Calculated properties

According to PET-OMAD-S (machine-learned potential), RhZr₂Mg [#99] (+0.5% axial strain in the [110] direction) has an atomic volume of 19.2 A^3/atom.
At the PBEsol+D3(BJ) level, SiAsH [P3m1] shows an atomic volume of 17.5 A^3/atom.
According to HSE06+D3(BJ), GaAlTe₃ [#36] has an atomic volume of 27.4 A^3/atom.
Experimentally, unstrained TaC (Fm-3m) has a volume of 11.04 Å³/atom (diffraction). According to PET-OMat-S (machine-learned potential), rock-salt TaC [Fm-3m] (+1.6% biaxial strain in the (110) plane) has an atomic volume of 11.4 A^3/atom.
At the SevenNet-0 (machine-learned potential) level, ZnCoBa₂O₂Se₂ [#156] (remark: not the ground state) shows an atomic volume of 24.2 A^3/atom.
At the r2SCAN-L level, HfFe₄Si₃ [#123] shows an atomic volume of 11.5 A^3/atom.
At the r2SCAN level, MgScInS4 [Imma] shows an atomic volume of 21.8 A^3/atom.
According to rev-vdW-DF2, SnSi2Ge2 [Cm] (at 1 GPa) has an atomic volume of 24.3 A^3/atom.
According to PBEsol, Cd₇S₄Te₃ [#160] has an atomic volume of 28.5 A^3/atom.
According to vdW-DF, Ag2GaAlO4 [I-4] has an atomic volume of 14.2 A^3/atom.
According to r2SCAN, Nb6Cu3Ag [Amm2] (-2.25% biaxial strain in the (010) plane) has an atomic volume of 15.8 A^3/atom.
According to MS-PBEl, Sr₂Ca₂SbBiO [#107] (-2% axial strain in the [001] direction) has an atomic volume of 28.9 A^3/atom.